When GeO2 (rutile, P42/mnm) is measured, the band gap is 4.6 eV. With mBJ, we obtain for β-quartz GeO2 a calculated smallest direct gap of 5.612 eV.

Calculations on LaZn2 in P6/mmm with r²SCAN yield a density of states within about 0.2 eV of the Fermi level of 1.022 states/eV per atom and a mean Fermi velocity of 3.318 10⁵ m/s.

With r²SCAN0, we obtain for ScLa2InO6 in R3 a calculated band gap of 6.67 eV.

With PET-OMAD-S (machine-learned potential), we obtain for ZnCdO2 in Cm (+2% biaxial strain in the (010) plane) an energy relative to the unstrained cell of 4.812 meV/atom and a mean in-plane stress, positive in tension of 2.917 GPa.

With PET-MAD-S 1.6 (machine-learned potential), we obtain for Pt2SnSi in Pmc21 a lowest optical phonon at the zone centre (negative if imaginary) of 12.10 cm⁻¹.

Experiment gives unstrained Ag2PdP2O7 (C2/c) a volume of 13.71 Å³/atom (293 K, diffraction). Calculations on Ag2PdP2O7 in C2/c (-1% biaxial strain in the (010) plane) with GGA-PBE yield a volume of 14.4 Å³ per atom.

Calculations on TiRh in P4/mmm (+3.6% biaxial strain in the (001) plane) with r²SCAN yield a strain normal to the (001) plane of -5.743 %.

Calculations on a sheet of AlN with GGA-PBEsol (remark: without LO-TO splitting) yield a top optical phonon of 865 cm⁻¹.

Calculations on HfZr2O6 in Immm with RPBE yield a calculated band gap of 3.52 eV.

In experiments on ZrSi (phase not stated), the formation enthalpy is -155 kJ/mol (298 K). Calculations on ZrSi in F-43m with PET-MAD-S 1.6 (machine-learned potential) yield an energy of formation of 0.43 eV per atom.

With SCAN, we obtain for Sc3In3GaN7 in R3m (+0.75% biaxial strain in the (0001) plane) a mean electron mass of 0.36 electron masses.

With DFT-LDA, we obtain for Pb2AlBiO6 in P4/mmm an energy of formation of -1.73 eV per atom.

Calculations on B2NP in Amm2 with r²SCAN+rVV10 yield a volume of 12.6 Å³ per atom.

Calculations on Mo6PtAl in Pm-3 (+2% uniaxial strain along [001], other dimensions held) with GGA-PBEsol (remark: doubtful) yield a density of states within about 0.2 eV of the Fermi level of 0.617 states/eV per atom.

With CHGNet 0.3.0 (machine-learned potential), we obtain for Ti5Nb5Ge6 in Amm2 (+3.6% uniaxial strain along [100]) an energy relative to the unstrained cell of 8.013 meV/atom and a uniaxial stress, positive in tension of 3.984 GPa.

With r²SCAN, we obtain for a free-standing 2D crystal of MnPTe3 a density of states within about 0.2 eV of the Fermi level of 0.569 states/eV per atom, a spin polarisation near the Fermi level of -38.41 % and a largest spin moment on one atom of 2.099 μB.

Experimentally, Sb (trigonal, R-3m) has a bulk modulus of 42 GPa. Calculations on bcc Sb with GGA-PBE yield a bulk modulus of 58 GPa.

Calculations on SnZn3Zr4O12 in Im-3 (on the lattice of SnZn3Ti4O12) with HSE yield a calculated band gap of 4.68 eV.

With GFN1-xTB (tight binding), we obtain for Ti4WC5 in R-3m (-1% uniaxial strain along [0001]) a volume of 9.5 Å³ per atom.

With SevenNet-l3i5 (machine-learned potential), we obtain for GaAlPSb in R3m (remark: without LO-TO splitting) a top optical phonon of 378 cm⁻¹.

Experiment gives AgZn (Pm-3m) a C11 of 101.9 GPa (ultrasonic pulse-echo data of Matsuo 1980) and a C44 of 54.8 GPa (ultrasonic pulse-echo data of Matsuo 1980). Calculations on β′-AgZn in Pm-3m with CHGNet 0.3.0 (machine-learned potential) yield a shear modulus (Hill average) of 4.38 GPa, a Young's modulus (Hill average) of 12.90 GPa, an elastic constant C11 of 85.67 GPa, an elastic constant C12 of 82.76 GPa, an elastic constant C44 of 8.75 GPa and a Poisson's ratio (Hill average) of 0.474.

With HSE06@PBE, we obtain for BaPbZr2O6 in Pmm2 a calculated smallest direct gap of 4.953 eV.

Calculations on Mg2SSe in P-4m2 (-0.8% uniaxial strain along [001]) with GW (G₀W₀@PBE) yield a calculated band gap of 4.29 eV.

Calculations on Hf2Zr2SnS10 in P-3m1 (+1.5% biaxial strain in the (0001) plane) with PBE+D3(BJ) yield a mean electron mass of 0.62 electron masses.

With GGA-PBEsol, we obtain for In2Cu in Fm-3m (+0.8% uniaxial strain along [001]) (remark: without LO-TO splitting) a top optical phonon of 159 cm⁻¹.

Calculations on Sr2ZrTiO6 in I4/m (-0.5% uniaxial strain along [001]) with GGA-PBEsol yield a volume of 12.7 Å³ per atom.

With SevenNet-0 (machine-learned potential), we obtain for BaSrRu2O6 in Amm2 (remark: without LO-TO splitting) a top optical phonon of 460 cm⁻¹.

With r²SCAN+rVV10, we obtain for GaAlAsSb in R3m (+1.6% biaxial strain in the (0001) plane) a lowest optical phonon at the zone centre (negative if imaginary) of 59.22 cm⁻¹.

With HSE06@PBE, we obtain for RbSrLaWO6 in F-43m a calculated smallest direct gap of 4.298 eV.

With SCAN, we obtain for FePd3Cu3Al in P-4m2 a net moment of 0.47 μB per atom.

Calculations on Si5GeP8 in Cc with r²SCAN (remark: doubtful) yield a hole mass (harmonic mean over directions) of 2.108 m_e.

Calculations on Zn4S3Se in Pm with GGA-PBEsol yield a mean electron mass of 0.15 electron masses.